Simulation summary

HSE06 predicts that Ni3PtN (space group Pm-3m) has a compression modulus of 235 GPa. PET-MAD-S 1.6 (machine-learned potential) gives monoclinic InGa2PSb2 (space group Cm, No. 8) a compression modulus of 52 GPa. PET-OMat-S (machine-learned potential) gives tetragonal Mg2Os2P (space group P4/mbm, No. 127) a compression modulus of 144 GPa. PBEsol gives Ca2FeO2F2 (space group I4/mmm) (remark: doubtful) a compression modulus of 96 GPa. PET-OMAD-S (machine-learned potential) gives CsRb4I5 (space group Immm) a compression modulus of 10 GPa. PBEsol predicts that HfNb2Au9 (space group P-3m1) has a compression modulus of 174 GPa. PET-OMat-S (machine-learned potential) gives rhombohedral ordered Sn0.4Si0.2Ge0.4 (space group R3m, No. 160) a compression modulus of 48 GPa. PET-OMAD-S (machine-learned potential) gives Cd2Zn2SeTe3 (space group R3m) a compression modulus of 46 GPa. SevenNet-l3i5 (machine-learned potential) gives monoclinic TlSbF4 (space group C2, No. 5) (remark: doubtful: it relaxed to a cell whose proportions differ from the given one's by over 8%) a compression modulus of 5 GPa. HISS predicts that orthorhombic K2CaCdBiSb (space group I212121, No. 24) has a compression modulus of 22 GPa. MACE-MPA-0 (machine-learned potential) gives orthorhombic RhPtAl2 (space group Cmmm, No. 65) a compression modulus of 193 GPa. HSE06 gives Zr2TiZn (space group P4/mmm) a compression modulus of 103 GPa. PET-OMAD-S (machine-learned potential) gives orthorhombic disilicon dinitride oxide (Si2N2O) (space group Cmc21, No. 36) a compression modulus of 126 GPa. PBEsol predicts that hexagonal KLaO2 (space group P63/mmc, No. 194) has a compression modulus of 71 GPa. PBEsol gives MgLaAg2Cu2 (space group P-3m1) a compression modulus of 79 GPa. In the lab, CuInS2 (I-42d) shows a bulk modulus of 75 GPa. vdW-DF2 predicts that CuAu-ordered copper indium sulfide has a compression modulus of 51 GPa. PET-OMAD-S+D3(BJ) (machine-learned potential) predicts that Mg2ZnS2Se (space group Cmc21) has a compression modulus of 61 GPa. PBEsol gives orthorhombic TiVNb2N2 (space group Imm2, No. 44) a compression modulus of 207 GPa. PBEsol gives orthorhombic Zn6SeSTe4 (space group I222, No. 23) a compression modulus of 62 GPa. PET-OMAD-S (machine-learned potential) gives cubic Ba2As (space group Fm-3m, No. 225) a compression modulus of 32 GPa. PET-OMAD-S (machine-learned potential) predicts that orthorhombic BaAl2S2Se2 (space group Cccm, No. 66) has a compression modulus of 31 GPa. PET-OMat-S (machine-learned potential) predicts that orthorhombic Y2PdZnAl4 (space group Amm2, No. 38) has a compression modulus of 84 GPa. HSE06 predicts that trigonal KSrBiBr6 (space group P312, No. 149) has a compression modulus of 10 GPa. WC predicts that tetragonal ordered NaAl0.5Ga0.5Te2 (space group I-42m, No. 121) has a compression modulus of 26 GPa. GFN1-xTB (tight binding) predicts that GaAl2PAs2 (space group I-4m2) has a compression modulus of 65 GPa. PBEsol predicts that rhombohedral Pb3GeO8 (space group R-3, No. 148) has a compression modulus of 168 GPa. PET-OMat-S (machine-learned potential) gives Nb4N2SnS (space group P-6m2) a compression modulus of 147 GPa. MACE-MPA-0 (machine-learned potential) predicts that trigonal RbScMgBr6 (space group P312, No. 149) has a compression modulus of 11 GPa. LDA predicts that Sn2As2Te5 (space group P-3m1) has a compression modulus of 45 GPa. PET-MAD-S 1.6 (machine-learned potential) gives tetragonal ZrV2Ru3 (space group P4/mmm, No. 123) a compression modulus of 167 GPa. PBEsol gives Ca2CN2Cl2 (space group C2/m) a compression modulus of 54 GPa. HSE06 predicts that GeSi8C (space group R3m) has a compression modulus of 103 GPa.